DFT results

| formula | space group | case | functional | remark | result | observed |
|---|---|---|---|---|---|---|
| HgCdCl<sub>2</sub>Br<sub>2</sub> | P2<sub>1</sub>/m | +1.6% [010] uniaxial strain, lateral dimensions fixed | vdW-DF2 | - | calculated E<sub>g</sub> (direct) 2.247 eV | - |
| BiSbSTe2 | - | sheet | DFT (LDA) | without LO-TO splitting | ω<sub>max</sub>(Γ) 225 cm-1 | - |
| Ti<sub>2</sub>Y<sub>2</sub>O<sub>5</sub>Se<sub>2</sub> | I4/mmm | P = 4 GPa | DFT-PBEsol | - | volume 14.9 Å³/atom | - |
| CrSc<sub>2</sub>KF<sub>10</sub> | Pmma | - | PBE+U | - | largest local magnetic moment (spin contribution) 2.910 Bohr magnetons | - |
| CuGa5Se8 | P-42m | -2.4% uniaxial strain along [110] | PET-MAD-S 1.6 (machine-learned potential) | - | volume 23.6 Å³/atom | - |
| PtZrGe | F-43m | - | DFT-HSE06 | - | calculated E<sub>g</sub> (direct) 2.424 eV | - |
| BiSbTe<sub>3</sub> | Immm | - | DFT (LDA) | doubtful: it includes the strain energy of another functional's geometry | formation energy per atom -0.01 eV atom⁻¹ | - |
| Cd<sub>2</sub>SeTe | P4/mmm | - | DFT-PBE | - | D(E) averaged from about 0.2 eV below to about 0.2 eV above E<sub>F</sub> 0.299 states/eV per atom; average Fermi velocity 4.794 10⁵ m/s | - |
| CuH4VO4 | P-1 | - | r²SCAN+rVV10 | - | net spin moment 0.20 Bohr magnetons per atom | - |
| Ga<sub>2</sub>CoMn | I4/mmm | -2.25% [001] uniaxial strain, lateral dimensions fixed | DFT-PBE | - | net spin moment 0.00 Bohr magnetons per atom | unstrained Ga2CoMn (Fm-3m): saturation moment per atom 0.335 μB (5 K, magnetometry) |
| Ga2O2Se | I4/mmm | - | MACE-MPA-0 (machine-learned potential) | doubtful: the cell is unstable against strain in DFT | C<sub>11</sub> 185.4 GPa; C<sub>12</sub> 143.5 GPa; C<sub>13</sub> -3.67 GPa; C<sub>33</sub> 96.24 GPa; C<sub>44</sub> -40.61 GPa | - |
| SnGe<sub>3</sub> | P3m1 | - | DFT-PBEsol | - | D(E) averaged from about 0.2 eV below to about 0.2 eV above E<sub>F</sub> 0.096 states/eV per atom | - |
| TiS2 | P-3m1 | +1.5% uniaxial strain along [11-20] | PBE+D3(BJ) | - | average strain perpendicular to the loading direction -0.268 % | - |
| Ti<sub>6</sub>SeS<sub>5</sub> | P-6m2 | under biaxial strain of +1.5% in the (0001) plane, other dimensions fixed | PW91 | - | calculated band-gap energy 0.00 eV | - |
| ScCl<sub>3</sub> (scandium trichloride) | R-3 | under biaxial strain of +4.5% in the (0001) plane, other dimensions fixed | PBE+D3(BJ) | - | hole effective mass m<sub>h</sub>* harmonically averaged over directions 1.460 m_e; energy relative to the unstrained structure 17.78 meV per atom; mean in-plane stress (negative in compression) 2.274 GPa | - |
| Zn<sub>2</sub>NiPd | P4/mmm | uniaxial strain ∥ [110]: -0.8% | DFT-PBEsol | - | D(E) averaged from about 0.2 eV below to about 0.2 eV above E<sub>F</sub> 0.464 states/eV per atom; average Fermi velocity 5.331 10⁵ m/s | - |
| Sn<sub>3</sub>CuAu<sub>2</sub> | Cmc2<sub>1</sub> | ε<sub>biax</sub> = -1% in the (001) plane | DFT-PBE | - | calculated band-gap energy 0.00 eV | - |
| GeBiSbTe4 | I-4m2 | - | DFT-PBEsol | - | volume 31.8 Å³/atom | - |
| fcc Ir | Fm-3m | - | DFT-PBEsol | - | D(E) averaged from about 0.2 eV below to about 0.2 eV above E<sub>F</sub> 0.898 states/eV per atom; average Fermi velocity 8.019 10⁵ m/s; VRH shear modulus G 242.5 GPa; Hill-averaged Young's modulus 602.9 GPa; C<sub>11</sub> 644.8 GPa; C<sub>12</sub> 263.9 GPa | shear modulus 210 GPa (fcc), Young's modulus 517 GPa (polycrystal, annealed), C11 590 GPa (fcc), C12 242 GPa (fcc, 298 K) |
| Sn<sub>2</sub>Rb<sub>2</sub>O<sub>5</sub> | P4/mmm | - | DFT-PBEsol | - | formation energy per atom -1.55 eV atom⁻¹ | - |
| Ga<sub>3</sub>InTeSe<sub>3</sub> | P3m1 | - | MACE-MPA-0+D3(BJ) (machine-learned potential) | without LO-TO splitting | ω<sub>max</sub>(Γ) 278 cm-1 | - |
| CdBiO2Cl | P21/m | -1% uniaxial strain along [001] | PBE+D3 | - | average electron effective mass 0.66 m_e | - |
| ThCu2Sn2 | P4/nmm | - | DFT-r2SCAN | - | volume 20.8 Å³/atom | - |
| TiSeTe | - | two-dimensional crystal | PW91 | - | calculated E<sub>g</sub> (direct) 0.207 eV | - |
| Mn<sub>2</sub>P<sub>2</sub>S<sub>3</sub>Se<sub>3</sub> | Cm | - | rev-vdW-DF2 | - | formation energy per atom -0.34 eV atom⁻¹ | - |
| GeTi<sub>2</sub>O<sub>6</sub> | C2 | - | DFT-r2SCAN | - | volume 16.5 Å³/atom | - |
| Ti<sub>3</sub>SrBa<sub>2</sub>O<sub>9</sub> | P4mm | ε<sub>biax</sub> = +1% in the (100) plane | DFT-PBE | - | average electron effective mass 0.66 m_e | - |
| MoZrK<sub>2</sub>O<sub>6</sub> | P4/mmm | P = 4 GPa | DFT-r2SCAN | - | D(E) averaged from about 0.2 eV below to about 0.2 eV above E<sub>F</sub> 0.106 states/eV per atom | - |
| Ba2SrHf3O9 | Cmmm | - | SevenNet-0 (machine-learned potential) | - | formation energy per atom -3.41 eV atom⁻¹ | - |
| VTiSi<sub>2</sub> | Pmmm | - | DFT-PBE | - | volume 13.8 Å³/atom | - |
| diamond-cubic germanium | - | P = 8 GPa | DFT-PBEsol | - | VRH shear modulus G 52.91 GPa; Hill-averaged Young's modulus 135.9 GPa; C<sub>11</sub> 154.3 GPa; C<sub>12</sub> 80.58 GPa; C<sub>44</sub> 67.43 GPa | Ge (Fd-3m): shear modulus 54.5 GPa (isotropic aggregate from single-crystal data); Ge (Fd-3m) at ambient pressure: Young's modulus 138 GPa, C12 48.3 GPa (single crystal, 298 K, adiabatic), C44 66.66 GPa (single crystal, 298 K); Ge (cubic, Fd-3m) at ambient pressure: C11 129 GPa (single crystal, 298 K) |
| cubic perovskite lanthanum aluminium oxide | - | - | DFT (LDA) | doubtful: it includes the strain energy of another functional's geometry | structural energy difference relative to the I4/mcm form 2.97 meV per atom | - |